Calculated properties

| Compound | Space group | Functional | Result | experiment |
|---|---|---|---|---|
| Zn2NF | P212121 | DFT-HSE06 | calculated least direct gap 2.84 eV | - |
| GaLiO₂ | P-4m2, tetragonal | r2SCAN+rVV10 | calculated least direct gap 3.68 eV | GaLiO2 (Pna21): band gap = 5.6 eV (powder, optical band gap) |
| C5H4O3N4 | P1 | HSE06+D3 | calculated least direct gap 4.08 eV; density 1.82 g/cm³; energy above competing phases 72 meV/atom | - |
| AlH₃ | P6₃/mmc, hexagonal | HSE06+D3 | calculated least direct gap 3.07 eV; density 1.31 g/cm³; energy above competing phases 274 meV/atom | AlH3 (R-3c): optical gap = 3.72 eV (powder, UV-vis diffuse reflectance absorption edge); AlH3 (α, R-3c): density = 1.477 g/cm³ |
| PaAcBa₂O₆ | R-3, rhombohedral | DFT-HSE06 | calculated least direct gap 5.16 eV | - |
| TeO₂ | P2₁, monoclinic | DFT-HSE06 | calculated least direct gap 4.82 eV | TeO2 (alpha-TeO2 (paratellurite), P41212): smallest direct gap = 3.79 eV (powder, diffuse reflectance spectroscopy) |
| LiRbSiF₆ | F-43m, cubic | DFT-HSE06 | calculated least direct gap 9.98 eV | - |
| CeZr2O6 | Pca21 | DFT-PBEsol | calculated least direct gap 1.92 eV | - |
| Tl₃AsSe₃ | R3m, rhombohedral | DFT-HSE06 | calculated least direct gap 1.02 eV; calculated band gap with spin-orbit coupling 0.92 eV | band gap = 1.3 eV |
| As₂Kr | P6₃/mmc, hexagonal | DFT-HSE06 | calculated least direct gap 2.66 eV | - |
| HgK₄P₂ | R-3m, rhombohedral | DFT-HSE06 | calculated least direct gap 1.77 eV; calculated band gap with spin-orbit coupling 1.70 eV | - |
| Ta₂O₅ | I-4m2, tetragonal | DFT-r2SCAN | calculated least direct gap 1.23 eV | Ta2O5 (Amm2): band gap = 4.0 eV (powder, diffuse reflectance) |
| ZnCuSeBr | Pmmn, orthorhombic | HSE06+D3 | calculated least direct gap 1.33 eV; density 5.46 g/cm³; energy above competing phases 68 meV/atom | - |
| CuNaS | Pnma, orthorhombic | DFT-HSE06 | calculated least direct gap 2.61 eV | - |
| Sc₂Se₃ | R3m, rhombohedral | DFT-r2SCAN | calculated least direct gap 1.30 eV | Sc2Se3 (Fddd): band gap = 2.13 eV |
| ScSF | Pmmn, orthorhombic | DFT-HSE06 | calculated least direct gap 3.37 eV | - |
| B3PS2 | R3m | DFT-HSE06 | calculated least direct gap 3.57 eV; density 2.50 g/cm³; energy above competing phases 59 meV/atom | - |
| InSe | R-3m, rhombohedral | DFT-HSE06 | calculated least direct gap 1.11 eV | InSe (rhombohedral, R3m): smallest direct gap = 1.35 eV |
| CsCuF4 | I4/mcm | DFT-HSE06 | calculated least direct gap 3.25 eV | - |
| PON | Pna2₁, orthorhombic | DFT-HSE06 | calculated least direct gap 6.79 eV; density 2.66 g/cm³; energy above competing phases 14 meV/atom | - |
| CsHBr4 | C2/m | DFT-HSE06 | calculated least direct gap 3.48 eV | - |
| HgTlI | P4/nmm, tetragonal | DFT-HSE06 | calculated least direct gap 2.54 eV; density 6.33 g/cm³ | - |
| Pb₂BO₃F | P321, trigonal | DFT-HSE06 | calculated least direct gap 4.68 eV | - |
| AlCuP₄ | P4₁, tetragonal | DFT-HSE06 | calculated least direct gap 1.81 eV | - |
| CaSrSi | Pnma, orthorhombic | DFT-HSE06 | calculated least direct gap 0.84 eV | - |
| CuRu₂Ti₃Sb₃ | Imm2, orthorhombic | DFT-HSE06 | calculated least direct gap 1.11 eV | - |
| ScHS | P-6m2, hexagonal | DFT-HSE06 | calculated least direct gap 1.70 eV | - |
| Cu2ZnGeSe4 | I-4 | DFT-HSE06 | calculated least direct gap 1.05 eV | band gap = 1.38 eV (powder, diffuse reflectance) |
| NaICl4 | I4/mcm | DFT-HSE06 | calculated least direct gap 3.18 eV | - |
| CdS₂C₂N₂ | Pnnm, orthorhombic | DFT-HSE06 | calculated least direct gap 4.52 eV | - |
| Tc4O11F6 | P-1 | DFT-HSE06 | calculated least direct gap 3.14 eV | - |
| Na₂TeO₃ | P2₁/c, monoclinic | r2SCAN+rVV10 | calculated least direct gap 3.84 eV | - |